With SCAN, we obtain for Ta3NbCN3 (Cm, monoclinic) (pressurized to 6 GPa) a density of states within about 0.2 eV of the Fermi energy of 0.277 states/eV per atom.
With r2SCAN, we obtain for MgB2 (P6/mmm, hexagonal) (constrained to the HoB2 lattice) a density of states within about 0.2 eV of the Fermi energy of 0.246 states/eV per atom, a mean Fermi velocity ⟨vF⟩ of 8.163 10⁵ m/s, a Hill-averaged shear modulus GH of 65.94 GPa, a Young's modulus E in the Hill approximation of 146.2 GPa, an elastic stiffness coefficient c11 of 242.1 GPa and an elastic stiffness coefficient c12 of 17.94 GPa.
Calculations on GaAlPSb (R3m, rhombohedral) ((0001)-plane biaxial strain: -2.25%, cell clamped out of plane) with PBEsol (remark: doubtful) yield a density of states within about 0.2 eV of the Fermi energy of 0.035 states/eV per atom.
Calculations on rock salt EuS (uniaxial strain ∥ [111]: +1.6%) with PBE (remark: doubtful) yield a density of states within about 0.2 eV of the Fermi energy of 0.721 states/eV per atom and a spin polarization near EF of 83.15 %.
With r2SCAN, we obtain for TiZrCN (P4/mmm, tetragonal) (uniaxial strain ∥ [100]: +3%) a density of states within about 0.2 eV of the Fermi energy of 0.322 states/eV per atom, a mean Fermi velocity ⟨vF⟩ of 6.318 10⁵ m/s, an energy difference ΔE with respect to the unstrained lattice of 12.32 meV per atom and a uniaxial stress (tension positive) of 11.64 GPa.
With revPBE+D3(BJ), we obtain for Si4GeCSn2 (Cm, monoclinic) (-0.75% biaxial strain parallel to (001)) a density of states within about 0.2 eV of the Fermi energy of 0.104 states/eV per atom.
Calculations on VMoCl6 (P-31m) (+2% biaxial strain in the (10-10) plane) with rVV10 yield a density of states within about 0.2 eV of the Fermi energy of 0.577 states/eV per atom, a spin polarization near EF of 74.66 %, a maximum spin magnetic moment on a single atom of 1.550 μ_B, an energy difference ΔE with respect to the unstrained lattice of 3.249 meV per atom and a mean biaxial stress (tension positive) of 0.990 GPa.
With LDA, we obtain for MnBi (P6_3/mmc, hexagonal) (pressurized to 4.5 GPa) a density of states within about 0.2 eV of the Fermi energy of 1.351 states/eV per atom, a mean Fermi velocity ⟨vF⟩ of 2.417 10⁵ m/s, a spin polarization near EF of -54.47 % and a maximum spin magnetic moment on a single atom of 2.607 μ_B. Measurements on MnBi (P63/mmc) at ambient pressure find an ordered moment of 3.5 μB (single crystal, for Mn, 300 K, single-crystal neutron diffraction).
With PBEsol, we obtain for Li6CdZn (R-3m, rhombohedral) (-1.2% biaxial strain parallel to (0001)) a density of states within about 0.2 eV of the Fermi energy of 0.441 states/eV per atom, an energy difference ΔE with respect to the unstrained lattice of 1.127 meV per atom and a mean biaxial stress (tension positive) of -0.630 GPa.
Calculations on PdRuSi (P-62m, hexagonal) with r²SCAN+rVV10 yield a density of states within about 0.2 eV of the Fermi energy of 0.590 states/eV per atom, a spin polarization near EF of -3.90 % and a maximum spin magnetic moment on a single atom of 0.528 μ_B.
With PBEsol, we obtain for MoCo2 (Fd-3m) (-2.4% biaxial strain in the (001) plane) a density of states within about 0.2 eV of the Fermi energy of 1.667 states/eV per atom, a spin polarization near EF of -14.25 %, a maximum spin magnetic moment on a single atom of 0.445 μ_B and a mean biaxial stress (tension positive) of -12.49 GPa.
Calculations on Sr2TiNbO6 (P4/mmm, tetragonal) with WC yield a density of states within about 0.2 eV of the Fermi energy of 0.197 states/eV per atom.
With LDA, we obtain for ScB3N4 (P-6m2, hexagonal) a density of states within about 0.2 eV of the Fermi energy of 0.256 states/eV per atom.
With PBEsol, we obtain for Mn2PBr (P3m1, trigonal) (remark: doubtful) a density of states within about 0.2 eV of the Fermi energy of 0.508 states/eV per atom and a spin polarization near EF of -47.47 %.
With PBE, we obtain for Zr3CN (R3c) (-1% biaxial strain in the (10-10) plane) a density of states within about 0.2 eV of the Fermi energy of 0.771 states/eV per atom, an energy difference ΔE with respect to the unstrained lattice of 3.151 meV per atom and a mean biaxial stress (tension positive) of -3.416 GPa.
Calculations on WMo (Cmme) (+3% biaxial strain in the (100) plane) with PBE yield a density of states within about 0.2 eV of the Fermi energy of 0.565 states/eV per atom and a mean Fermi velocity ⟨vF⟩ of 6.885 10⁵ m/s.